DFT results

Zn$_6$MgS$_6$Se (space group R3m, no. 160); DFT-PBEsol; volume: 20 Å³ per atom
PdIn2F6 (space group Fm-3m); SevenNet-l3i5 (machine-learned potential); volume: 16 Å³ per atom
KLaO$_2$ (space group R3m, no. 160); DFT-PBEsol; volume: 18 Å³ per atom; vs experiment: KLaO2 (R-3m): volume = 18.49 Å³/atom (diffraction)
H$_4$NBr phase III; DFT (LDA); volume: 10 Å³ per atom; vs experiment: volume = 11.70 Å³/atom (diffraction)
Y$_2$Ti$_2$GeSi (space group P4mm, no. 99); DFT-r2SCAN; volume: 21 Å³ per atom
SnPd$_2$Cu (space group Fm-3m, no. 225); MACE-MPA-0 (machine-learned potential); volume: 16 Å³ per atom
BaCu2SiTe3Se (space group Cm); vdW-DF2 (remark: doubtful: it relaxed to a cell whose proportions differ from the given one's by over 8%); volume: 32 Å³ per atom
HfTiMnPd (space group P4mm, no. 99); DFT-r2SCAN; volume: 15 Å³ per atom
Mg$_2$Cd$_2$SeTe$_3$ (space group Amm2, no. 38); DFT (LDA); volume: 31 Å³ per atom
CoNiCuAl3 (space group P3m1), -1.6% biaxial strain in the (11-20) plane; DFT-PBEsol; volume: 12 Å³ per atom
Cs$_2$CdZnF$_6$ (space group Fm-3m, no. 225); DFT-HSE06; volume: 17 Å³ per atom
GeSi$_2$C$_2$Sn (space group I-4m2, no. 119); DFT-PBEsol; volume: 15 Å³ per atom
ZnSnSb$_2$ (space group I-42d, no. 122); SevenNet-l3i5 (machine-learned potential); volume: 33 Å³ per atom
RhSn (space group P6$_3$/mmc, no. 194); PET-OMat-S (machine-learned potential); volume: 20 Å³ per atom; vs experiment: RhSn (P213): volume = 16.90 Å³/atom (diffraction)
VSnO$_4$ (space group I4$_1$md, no. 109); MACE-MPA-0 (machine-learned potential); volume: 11 Å³ per atom
Zr$_4$PdPtSi$_4$ (space group C2/m, no. 12); HSE12; volume: 17 Å³ per atom